When SiSnGe2O8 (space group Imm2) is calculated with PET-MAD-S 1.6 (machine-learned potential), the shear modulus (Hill average) is 134.9 GPa, the Young's modulus (Hill average) is 341.1 GPa, the Poisson's ratio (Hill average) is 0.264, the longitudinal speed of sound in a polycrystal is 8.344 km/s, the transverse speed of sound in a polycrystal is 4.726 km/s and the elastic Debye temperature is 735.6 K.
When HfRuI2Br4 (space group C2/m) is calculated with HSE06+D3 (remark: doubtful: the cell and its end members may not have kept one structure), the energy of mixing from HfRuI6 and HfRuBr6 in the P-31m structure is 1.982 meV/atom.
We ran GGA-PBEsol on Zr4RuPd (space group P4/mmm) and found that its energy of formation is -0.45 eV per atom.
We ran r2SCAN+rVV10 on MgCd4S2Se3 (space group R3m) (uniaxial ε_[0001] = -4.5%, ε⊥ = 0) and found that its energy relative to the unstrained cell is 15.20 meV/atom and its uniaxial stress, positive in tension is -4.095 GPa.
When BaSr3Zn2 (space group P4mm) (+2% uniaxial strain along [001], other dimensions held) is calculated with GGA-PBEsol (remark: without LO-TO splitting), the top optical phonon is 112 cm⁻¹.
When BaIrRhO6 (space group P312) (ε_[0001] = -0.5%, uniaxial) is calculated with HISS+SOC (remark: doubtful), the calculated band gap is 0.32 eV.
We ran LDA on SrCu2Si2 (space group Fmmm) and found that its density of states within about 0.4 eV of the Fermi level is 0.336 states/eV per atom.
When CdPt2In (space group Pmm2) is calculated with HISS, the volume is 17.2 Å³ per atom.
We ran GGA-PBEsol on MgCd3Zn2Se6 (space group P3m1) and found that its elastic Debye temperature is 206.6 K.
When TiSnTaSe6 (space group P3m1) (-2% equibiaxial strain in (10-10)) is calculated with r2SCAN+D3(BJ), the volume is 22.6 Å³ per atom.
When Sr2PbO4 (space group P21/m) is calculated with DD-r2SCANH, the calculated band gap is 4.36 eV. In experiments on Sr2PbO4 (orthorhombic Pbam), the band gap is 1.75 eV (powder, 300 K, UV-Vis diffuse reflectance).
When Ca2SSe (space group R-3m) is calculated with MS-PBEl, the volume is 25.5 Å³ per atom.
When AgLaRu2Ge2 (space group P4mm) is calculated with PET-OMat-S (machine-learned potential), the energy of formation is -0.42 eV per atom.
We ran HSE06 on Ir2CuAl (space group Fm-3m) and found that its volume is 13.1 Å³ per atom.
We ran r²SCAN on KVBr5Cl (space group Imm2) and found that its calculated band gap is 0.64 eV.
When Ti4CSb2N (space group P-3m1) is calculated with GGA-PBEsol, the density of states within about 0.2 eV of the Fermi level is 0.587 states/eV per atom.
We ran rVV10 on HfPtTi2S8 (space group P3m1) (remark: without LO-TO splitting) and found that its top optical phonon is 342 cm⁻¹.
When CdCo2P2 (space group I4/mmm) (-0.75% equibiaxial strain in (100)) is calculated with WC, the density of states within about 0.2 eV of the Fermi level is 0.617 states/eV per atom.
When In4AlP5 (space group R3m) is calculated with GGA-PBEsol, the lowest optical phonon at the zone centre (negative if imaginary) is 39.46 cm⁻¹.
We ran r2SCAN+D3(BJ)-ATM on ScZn2 (space group P-62m) and found that its energy of formation is -0.41 eV per atom.
We ran MACE-MPA-0 (machine-learned potential) on Ti2NbSi3 (space group P-6m2) and found that its elastic constant C44 is 91.36 GPa and its Poisson's ratio (Hill average) is 0.389.
We ran SevenNet-0 (machine-learned potential) on SrSnNb2O8 (space group C2/m) and found that its shear modulus (Hill average) is 24.99 GPa, its Young's modulus (Hill average) is 64.37 GPa, its Poisson's ratio (Hill average) is 0.288, its longitudinal speed of sound in a polycrystal is 4.496 km/s, its transverse speed of sound in a polycrystal is 2.453 km/s and its elastic Debye temperature is 314.7 K.
We ran GGA-PBEsol on Mg3Ru (space group P63/mmc) (remark: without LO-TO splitting) and found that its top optical phonon is 371 cm⁻¹.
We ran PET-MAD-S 1.6 (machine-learned potential) on SrCaPtCu (space group F-43m) and found that its lowest optical phonon at the zone centre (negative if imaginary) is 62.26 cm⁻¹.